Computed values

* GaIn<sub>5</sub>P<sub>4</sub>Sb<sub>2</sub> (P3m1): r2SCAN+rVV10 calculated bandgap energy 0.00 eV
* AgBSe<sub>2</sub> (I-42d): DD-r2SCANH calculated bandgap energy 2.72 eV
* In2ZrF6 (C2/m), +2% uniaxial strain along [100]: AM05 calculated bandgap energy 2.91 eV
* anti-NiAs-type NNb, -1.5% uniaxial strain parallel to [1-100]: HISS calculated bandgap energy 0.00 eV; vs experiment: unstrained NNb (Fm-3m): band gap 0 eV (a metal, no gap)